DFT results

| crystal | symmetry | system | observed | method | remark | result |
|---|---|---|---|---|---|---|
| AlCoCu | Pmmm, orthorhombic | - | - | DFT (r2SCAN) | - | density of states within about 0.2 eV of the Fermi level 0.565 states/eV per atom; mean Fermi velocity 4.849 10⁵ m/s |
| SeTeTi | - | ultrathin sheet | - | DFT (r2SCAN) | - | density of states within about 0.2 eV of the Fermi level 0.395 states/eV per atom |
| As2Co2Sr | I4/mmm, tetragonal | - | - | DFT (PBE) | - | density of states within about 0.2 eV of the Fermi level 0.658 states/eV per atom; spin polarisation near the Fermi level 26.04 %; largest spin moment on one atom 0.507 μB |
| AlMoW | I4mm, tetragonal | - | - | DFT (PBEsol) | - | density of states within about 0.2 eV of the Fermi level 0.765 states/eV per atom; mean Fermi velocity 3.534 10⁵ m/s |
| Cr2PbGeI2 | - | sheet | - | DFT (PBE) | doubtful | density of states within about 0.2 eV of the Fermi level 0.408 states/eV per atom; spin polarisation near the Fermi level 67.61 % |
| Cu2MgO4Ti | P-6m2, hexagonal | - | - | MS2 | doubtful | density of states within about 0.2 eV of the Fermi level 0.331 states/eV per atom; largest spin moment on one atom 0.239 μB |
| AgLiNiTe2 | C2/m, monoclinic | - | - | DFT (PBE) | - | density of states within about 0.2 eV of the Fermi level 0.575 states/eV per atom |
| VSi | Fm-3m | - | - | PW91 | - | density of states within about 0.2 eV of the Fermi level 1.005 states/eV per atom; mean Fermi velocity 3.528 10⁵ m/s |
| delta-Al3Pd2 | - | - | - | DFT (PBEsol) | - | density of states within about 0.2 eV of the Fermi level 0.233 states/eV per atom; Drude plasma energy (mean over directions) 5.854 eV; Drude plasma energy (in the basal plane) 6.236 eV; Drude plasma energy (along c) 5.004 eV; resistivity times mean free path, ρλ (mean over directions) 14.04 10⁻¹⁶ Ω m²; resistivity times mean free path, ρλ (in the basal plane) 12.51 10⁻¹⁶ Ω m² |
| AgCu2Pt | P2, monoclinic | - | - | DFT (PBE) | - | density of states within about 0.2 eV of the Fermi level 0.377 states/eV per atom |
| TiW2 | Fmmm, orthorhombic | - | - | rev-vdW-DF2 | - | density of states within about 0.2 eV of the Fermi level 1.000 states/eV per atom; mean Fermi velocity 4.572 10⁵ m/s |
| B2 nickel monosilicide | Pm-3m, cubic | - | - | TPSS | - | density of states within about 0.2 eV of the Fermi level 0.330 states/eV per atom; mean Fermi velocity 6.746 10⁵ m/s |
| dimercury oxide | Pn-3m, cubic | - | - | DFT (r2SCAN) | doubtful | density of states within about 0.2 eV of the Fermi level 0.263 states/eV per atom |
| CHf2N2Zr | Imm2, orthorhombic | - | - | DFT (r2SCAN) | - | density of states within about 0.2 eV of the Fermi level 0.249 states/eV per atom |
| NbPdS6Ta | - | ultrathin sheet, in-plane strain: +4%, biaxial | - | optB86b-vdW | - | density of states within about 0.2 eV of the Fermi level 0.118 states/eV per atom |
| Co2Si2Zr | I4/mmm, tetragonal | under +2.25% shear between [100] and [001] | - | RPBE | - | density of states within about 0.2 eV of the Fermi level 0.532 states/eV per atom; energy relative to the unstrained cell 2.415 meV/atom; shear stress 2.503 GPa |
| AlMoRu2 | Fm-3m, cubic | in the unit cell of NbRu2Al | - | AM05+SOC | - | density of states within about 0.2 eV of the Fermi level 0.968 states/eV per atom; mean Fermi velocity 2.351 10⁵ m/s |
| TiMo4 | Fmmm | - | - | DFT (PBE) | - | density of states within about 0.2 eV of the Fermi level 0.825 states/eV per atom |
| WC-type niobium(III) nitride | P-6m2, hexagonal | +1% biaxial strain parallel to (0001), zero out-of-plane strain | - | DFT (PBE) | - | density of states within about 0.2 eV of the Fermi level 0.118 states/eV per atom; energy relative to the unstrained cell 4.888 meV/atom; mean in-plane stress, positive in tension 7.341 GPa |
| CoPt | Pm-3m, cubic | - | CoPt (P4/mmm): ordered moment 1.7 μB (powder, for Co, neutron diffraction) | DFT (PBE) | - | density of states within about 0.2 eV of the Fermi level 1.605 states/eV per atom; mean Fermi velocity 2.464 10⁵ m/s; spin polarisation near the Fermi level -82.48 %; largest spin moment on one atom 1.893 μB |
| A15 AuZr3 | - | - | - | DFT (r2SCAN) | - | density of states within about 0.2 eV of the Fermi level 0.950 states/eV per atom |
| elemental phosphorus | Cmce, orthorhombic | - | - | PBE+D3(BJ) | - | density of states within about 0.2 eV of the Fermi level 0.048 states/eV per atom |
| AsNiSe3 | C2/m, monoclinic | under +3% shear between [100] and [010] | - | rev-vdW-DF2 | - | density of states within about 0.2 eV of the Fermi level 0.595 states/eV per atom; energy relative to the unstrained cell 0.478 meV/atom; shear stress 0.232 GPa |
| PdPtV6 | Pm-3, cubic | (001) biaxial strain, ε = +1.5% | - | DFT (PBEsol) | - | density of states within about 0.2 eV of the Fermi level 1.415 states/eV per atom; energy relative to the unstrained cell 7.899 meV/atom; mean in-plane stress, positive in tension 6.329 GPa |
| titanium monosilicide | Cmmm, orthorhombic | (100) biaxial strain, ε = -2.4% | - | DFT (PBEsol) | - | density of states within about 0.2 eV of the Fermi level 0.552 states/eV per atom; mean in-plane stress, positive in tension -3.944 GPa |
| CNNbV | P4/mmm, tetragonal | +2.4% biaxial strain parallel to (001), zero out-of-plane strain | - | RPBE | - | density of states within about 0.2 eV of the Fermi level 0.622 states/eV per atom; mean Fermi velocity 4.948 10⁵ m/s |
| CdNiS2 | R3m | - | - | DFT (PBE) | - | density of states within about 0.2 eV of the Fermi level 0.726 states/eV per atom; mean Fermi velocity 3.030 10⁵ m/s; spin polarisation near the Fermi level -36.23 %; largest spin moment on one atom 0.831 μB |
| HfN2Ti | P4/mmm, tetragonal | (001) biaxial strain, ε = +1% | - | LAK | - | density of states within about 0.2 eV of the Fermi level 0.426 states/eV per atom; mean Fermi velocity 7.190 10⁵ m/s; mean in-plane stress, positive in tension 5.694 GPa |
| alpha-tin(II) oxide | P4/nmm, tetragonal | - | - | r²SCAN+rVV10 | - | density of states within about 0.2 eV of the Fermi level 0.037 states/eV per atom; shear modulus (Hill average) 30.32 GPa; Young's modulus (Hill average) 74.46 GPa; elastic constant C11 108.9 GPa; elastic constant C12 94.32 GPa; elastic constant C13 14.60 GPa |
| PtW2 | Fm-3m, cubic | in the unit cell of W2Ni | - | DFT (r2SCAN) | - | density of states within about 0.2 eV of the Fermi level 0.876 states/eV per atom; mean Fermi velocity 5.617 10⁵ m/s |
| rock-salt cadmium(II) telluride | - | - | CdTe (F-43m): shear modulus 13.9 GPa (polycrystal), Poisson's ratio 0.4, longitudinal speed of sound 3.08 km/s; CdTe (zincblende, F-43m): Young's modulus 37 GPa | rVV10 | - | density of states within about 0.2 eV of the Fermi level 0.475 states/eV per atom; mean Fermi velocity 5.302 10⁵ m/s; shear modulus (Hill average) 18.88 GPa; Young's modulus (Hill average) 50.04 GPa; Poisson's ratio (Hill average) 0.325; longitudinal speed of sound in a polycrystal 3.268 km/s |
| GePbS2Se2 | - | ultrathin sheet, in-plane strain: +2.4%, biaxial | - | DFT (LDA) | - | density of states within about 0.2 eV of the Fermi level 0.309 states/eV per atom; energy relative to the unstrained cell 12.24 meV/atom; mean in-plane stress, positive in tension 2.042 N/m |